Sn4S3Se2Te3 (Pm) was studied in r2SCAN, where its density of states within about 0.4 eV of the Fermi level equals 0.221 states/eV per atom.

The Ag_Ni defect in ZnNiCaP2 (I-4m2) (1 in 5) was studied in r2SCAN (remark: doubtful: it includes the strain energy of another functional's geometry), where its substitution energy equals 0.95 eV.

The (001) surface of tetragonal WSi2 (I4/mmm) (11.7 Å film) was studied in MACE-MPA-0 (machine-learned potential), where its surface energy equals 2.24 J/m2.

GaScN2 (P-4m2) was studied in LDA, where its computed widest gap near the Fermi level equals 1.921 eV and its computed gap between filled and empty levels equals 1.921 eV.

The Sn_Sb defect in Ir3CoHf4Sb4 (P-43m) (1 in 8) was studied in rev-vdW-DF2 (remark: doubtful: it includes the strain energy of another functional's geometry), where its substitution energy equals 0.69 eV.

The (110) facet of NaSi2N3 (Cmc21) (14.3 Å film) was studied in PBE, where its computed smallest direct gap equals 3.397 eV.

The (11-20) facet of ZnCdSrAs2 (P3m1) (4.3 Å film) was studied in PBEsol, where its computed smallest direct gap equals 1.079 eV.

Within WC, the neutral Sb_Bi defect in Bi3Sb5 (R3m) (32-atom cell) (remark: doubtful: the k-points may have missed a band edge, or a crossing of bands) is found to have a computed gap between filled and empty levels of 0.096 eV.

Zn2CuAs2O8 (P-1) was studied in PBEsol, where its net magnetic moment equals 0.08 μB/atom.

Within PW91, the (010) surface of W2Si3Ge (Amm2) (9.2 Å film) is found to have a work function of 4.44 eV.

AlScO3 (R3c) was studied in LAK, where its computed band gap equals 5.49 eV.

Within PBE, the (010) facet of WNbGe2Si2 (Amm2) (7.0 Å film) is found to have a density of states within about 0.2 eV of the Fermi level of 0.704 states/eV per atom.

In experiments on Cu2O (cuprite, Pn-3m), the electron affinity is 3.2 eV. The (111) facet of cuprite (Cu2O) (9.8 Å film) was studied in PBEsol, where its electron affinity equals 4.35 eV.

Within SCAN, the (11-20) facet of wurtzite CdTe (P63mc) (6.9 Å film) (remark: doubtful: it includes the strain energy of another functional's geometry) is found to have a surface energy of 0.25 J/m2.

Within PBE+D3(BJ), a free-standing 2D crystal of SnHfSe3Te (Cm) (2 layers) is found to have a cleavage energy of 0.39 J/m2.

A neutral W-on-Ta antisite in WTaS2Se2 (P3m1) (24-atom cell, from the pure elements) was studied in PBE+D3(BJ), where its formation energy equals 0.66 eV.

Within revPBE, the (010) facet of Ge2Sb2Te5 (Cm) (6.0 Å film) is found to have an electron affinity of 3.62 eV.

In the lab, bulk AlP (F-43m) shows a smallest direct gap of 3.62 eV. The (10-10) facet of 2H-AlP (13.4 Å film) was studied in HSE06, where its computed smallest direct gap equals 2.728 eV.

L12 Au3Pd (Pm-3m) was studied in rev-vdW-DF2, where its density of states within about 0.4 eV of the Fermi level equals 0.373 states/eV per atom and its energy of mixing from Pd and Au in the Fm-3m structure equals -75.22 meV/atom.

GaAl2B3N6 (Cm) was studied in PBEsol, where its bulk modulus equals 250 GPa.

Within r2SCAN, SnTiCdMgO6 (R3) (remark: doubtful: it includes the strain energy of another functional's geometry) is found to have a formation energy of -2.43 eV/atom.

The Br_Te defect (next to 2 Mo and 1 W) in a sheet of MoWTe4 (6.25% Br) was studied in PBEsol (remark: doubtful), where its net spin moment of the cell equals 0.329 μB and its largest spin moment on one atom equals 0.060 μB.

The (10-10) facet of PtMn3 (P63/mmc) (8.9 Å film) was studied in LDA (remark: doubtful), where its mean distance to the nearest neighbour equals 2.330 Å, its distance between the film's outermost nuclei equals 7.219 Å and its shortest distance between two atoms equals 2.237 Å.

Within PBE+D3(BJ), a sheet of BiSbSeTe2 (P2/m) (3 layers) is found to have an electron affinity of 4.51 eV.

Zn substituting for Ga in a sheet of GaSe (1 in 18) was studied in PBEsol (remark: doubtful: the moment doesn't fit the electron count, so bands are partly filled on this k-mesh), where its net spin moment of the cell equals 0.778 μB and its largest spin moment on one atom equals 0.077 μB.

Within PW91, O substituting for N (site 3 of 3) in Hf4ZrN5 (Immm) (10% O) is found to have a density of states within about 0.4 eV of the Fermi level of 0.318 states/eV per atom.

TiSiN2O (Cc) was studied in HSE06, where its computed band gap equals 3.80 eV.

Mg6SiGe2 (Immm) was studied in PBE+D3(BJ), where its formation energy equals -0.24 eV/atom.

Within rVV10, GeSb2SeTe3 (R3m) is found to have a lowest optical phonon at the zone centre (negative if imaginary) of 37.20 cm⁻¹.

Within PET-OMat-S (machine-learned potential), the neutral V_Ga defect in Al3GaO6 (R3) (40-atom cell, from the pure elements) is found to have a formation energy of 8.38 eV.

Within r2SCAN, Al5GaSb2As4 (Pmm2) is found to have a mean electron effective mass of 0.35 m_e.

SnGeO4 (P21/c) was studied in PBEsol, where its volume equals 9.9 Å³/atom.